With DFT-r2SCAN, we obtain for SrSc5In3 (P63/mcm) an average volume per atom of 24.9 Å³ per atom. Calculations on BaVAsO6 (P312) with DFT-r2SCAN yield an average volume per atom of 13.7 Å³ per atom. Calculations on HfZr2InB (P4/mmm) with DFT-r2SCAN yield an average volume per atom of 19.9 Å³ per atom. Calculations on LiMn2(P2O7)2 (P1) with r²SCAN+U yield an average volume per atom of 11.8 Å³ per atom. With DFT-r2SCAN, we obtain for Na2UTiS4 (P2/m) an average volume per atom of 21.1 Å³ per atom. Calculations on orthorhombic potassium magnesium chloride with DFT-r2SCAN yield an average volume per atom of 24.1 Å³ per atom. Calculations on UIrS4 (P2/m) with r²SCAN+rVV10 yield an average volume per atom of 21.4 Å³ per atom. With DFT-r2SCAN, we obtain for Rb3BeH5 (I4/mcm) an average volume per atom of 18.4 Å³ per atom. Measurements on TlCd(NO2)3 (R3) find a volume of 14.07 Å³/atom (diffraction). With DFT-r2SCAN, we obtain for TlCd(NO2)3 (R3) an average volume per atom of 13.9 Å³ per atom. With DFT-r2SCAN, we obtain for Ba2GaSn2 (Amm2) an average volume per atom of 34.5 Å³ per atom. With r²SCAN+rVV10, we obtain for PtTe4Cl (C2/m) an average volume per atom of 28.8 Å³ per atom. Calculations on AuTi2S4 (Fd-3m) with DFT-r2SCAN yield an average volume per atom of 19.3 Å³ per atom. With DFT-r2SCAN, we obtain for MgRhZn2 (I4/mmm) an average volume per atom of 14.2 Å³ per atom. As measured, Eu2AuGe3 (Fmmm) has a volume of 23.89 Å³/atom (293 K, diffraction). Calculations on Eu2AuGe3 (Fmmm) with DFT-r2SCAN yield an average volume per atom of 23.6 Å³ per atom. Calculations on BaYTe2 (R-3m) with r²SCAN+rVV10 yield an average volume per atom of 34.7 Å³ per atom. Calculations on LiCa2LaSe4 (P2/m) with r²SCAN+rVV10 yield an average volume per atom of 26.0 Å³ per atom. With DFT-r2SCAN, we obtain for SrMg2PtSn (I4mm) an average volume per atom of 24.8 Å³ per atom. With DFT-r2SCAN, we obtain for Sc2GeSe (Pmmn) an average volume per atom of 20.9 Å³ per atom. Calculations on Zr4Cu2In5 (P2/m) with DFT-r2SCAN yield an average volume per atom of 20.4 Å³ per atom. With DFT-r2SCAN, we obtain for Ti4FeRh5 (P4/mmm) an average volume per atom of 14.4 Å³ per atom. With DFT-r2SCAN, we obtain for Ta4SnGeC2 (P-6m2) an average volume per atom of 14.9 Å³ per atom. With DFT-r2SCAN, we obtain for ScPt6Sb (P4/mmm) an average volume per atom of 16.2 Å³ per atom. With DFT-r2SCAN, we obtain for ScZr2Cu4Si4 (Immm) an average volume per atom of 14.9 Å³ per atom. With r²SCAN+rVV10, we obtain for KBrCl (C2/m) an average volume per atom of 32.8 Å³ per atom. With DFT-r2SCAN, we obtain for Ca2YAg3 (Cmmm) an average volume per atom of 24.5 Å³ per atom. Experiment gives MgTiO3 (R-3) a volume of 10.26 Å³/atom (diffraction). Calculations on magnesium titanate (I4/mcm) with DFT-r2SCAN yield an average volume per atom of 10.4 Å³ per atom. With DFT-r2SCAN, we obtain for RaBr2F8 (I-4) an average volume per atom of 17.8 Å³ per atom. With DFT-r2SCAN, we obtain for CsMn5S8 (P1) an average volume per atom of 20.5 Å³ per atom. With DFT-r2SCAN, we obtain for Hf4CoRh3 (I4/mmm) an average volume per atom of 17.0 Å³ per atom. Calculations on Rb2CdGaSb2 (Ibam) with r²SCAN+rVV10 yield an average volume per atom of 33.5 Å³ per atom. As measured, Gd6Mg23C (Fm-3m) has a volume of 24.47 Å³/atom (298 K, diffraction). With DFT-r2SCAN, we obtain for Gd6Mg23C (Fm-3m) an average volume per atom of 24.1 Å³ per atom. Calculations on Sr3YbIrO6 (R-3c) with DFT-r2SCAN yield an average volume per atom of 14.2 Å³ per atom.